Computed values

Cu1 Ni1 Te1 [#216], neutral Te-site vacancy, 24-atom host supercell
functional: PBEsol+DMFT
largest lasting moment of a d shell in the paramagnet: 0.093 μB
largest instantaneous moment of a d shell: 0.934 μB

Ag1 Cu4 Ni1 [#164]
functional: HISS
magnetic moment: 0.16 μB/atom

Bi1 La2 Sb1 Sc2 [#107]
functional: AM05
bulk modulus: 63 GPa

Au3 B4 Pt1 [#21]
functional: MVS
density of states within about 0.4 eV of the Fermi level: 0.253 states/eV per atom

Ca1 Cu2 O3 [#59]
functional: WC
density of states within about 0.4 eV of the Fermi level: 0.283 states/eV per atom

manganese ditelluride [#63], neutral C in an interstitial position, 24-atom host supercell
functional: hybrid DFT (HSE06)
density of states within about 0.4 eV of the Fermi level: 0.234 states/eV per atom
spin polarisation near the Fermi level: -1.88 %
net spin moment of the cell: 0.183 μB
largest spin moment on one atom: 4.170 μB

AgBiF4 [P4/mmm]
functional: DFT (r2SCAN)
electron effective mass: 0.50 m_e

Fe1 La1 P2 Ru1 [#119], Lu incorporated on the La sublattice, 1 out of 5
functional: DFT (PBEsol)
density of states within about 0.4 eV of the Fermi level: 0.540 states/eV per atom

bismuth tantalate [#2], Lu incorporated on the Bi sublattice (site 2 of 2), 1 out of 4
functional: DFT (PBEsol)
substitution energy: -5.70 eV

Fe1 Ni4 Pt4 [#139]
functional: DFT (PBEsol)
elastic constant C13: 199.9 GPa
elastic constant C33: 342.1 GPa
elastic constant C44: 145.3 GPa
largest spin moment on one atom: 3.008 μB
Poisson's ratio (Hill average): 0.315
longitudinal speed of sound in a polycrystal: 4.987 km/s

Cd3Hg2Zn3S8 [P3m1], neutral Cd interstitial, 48-atom cell
functional: DFT (PBEsol)
calculated widest gap near the Fermi level: 0.667 eV
calculated gap between filled and empty levels: 0.667 eV

As2 Co2 Nd1 [#139], (101) surface plane, 3.7 Å slab
functional: PET-OMat-S (machine-learned potential)
surface energy: 0.99 J/m2

ordered Cd0.8Hg0.2Se0.4Te0.6 [#160]
functional: DFT (r2SCAN)
calculated smallest direct gap: 0.332 eV

bismuth selenobromide, 2D sheet
functional: DFT (LDA)
remark: doubtful
electron affinity: 4.79 eV

La2OSe2 [Cmc21], (100) surface, 8.3 Å film
functional: hybrid DFT (HSE06)
calculated band gap: 2.71 eV

ReB2-type RuB2 [P63/mmc], (10-10) surface, 7.5 Å film
functional: r2SCAN+rVV10
remark: doubtful
density of states within about 0.2 eV of the Fermi level: 0.279 states/eV per atom

Sn1 V8 [#139], (101) surface plane, 11.5 Å slab
functional: DFT (r2SCAN)
density of states within about 0.2 eV of the Fermi level: 1.044 states/eV per atom

stannite copper cadmium germanium selenide, Pb incorporated on the Ge sublattice, 1 out of 8
functional: hybrid DFT (HSE06)
calculated widest gap near the Fermi level: 0.643 eV
calculated gap between filled and empty levels: 0.643 eV
measured: undoped Cu2CdGeSe4 (tetragonal stannite, I-42m): band gap = 1.2 eV (single crystal, 300 K, optical absorption)

Ba4 O10 Zr3 [#139], Na incorporated on the Ba sublattice (9-fold site), 1 out of 8
functional: hybrid DFT (HSE06)
calculated widest gap near the Fermi level: 4.473 eV
calculated gap between filled and empty levels: 0.000 eV
net spin moment of the cell: 1 μB
largest spin moment on one atom: 0.162 μB

Ba1 Ca4 Sr2 [#156], (11-20) surface plane, 6.0 Å slab
functional: AM05
work function: 1.03 eV

Al5 Co1 [#164]
functional: EAM (force field)
volume: 15.0 Å³/atom

ordered Cd0.125Hg0.125Zn0.75Se [#111], Sb incorporated on the Zn sublattice (site 1 of 3), 16.7% Sb doping
functional: SCAN+rVV10
net spin moment of the cell: 0.960 μB
largest spin moment on one atom: 0.208 μB

Ca14 Mg4 N11 S1 [#1]
functional: DFT (r2SCAN)
largest spin moment on one atom: 0.050 μB

InGa3PAs3 [R3m], (11-20) surface, 6.1 Å film
functional: HSEsol+SOC
calculated band gap: 0.88 eV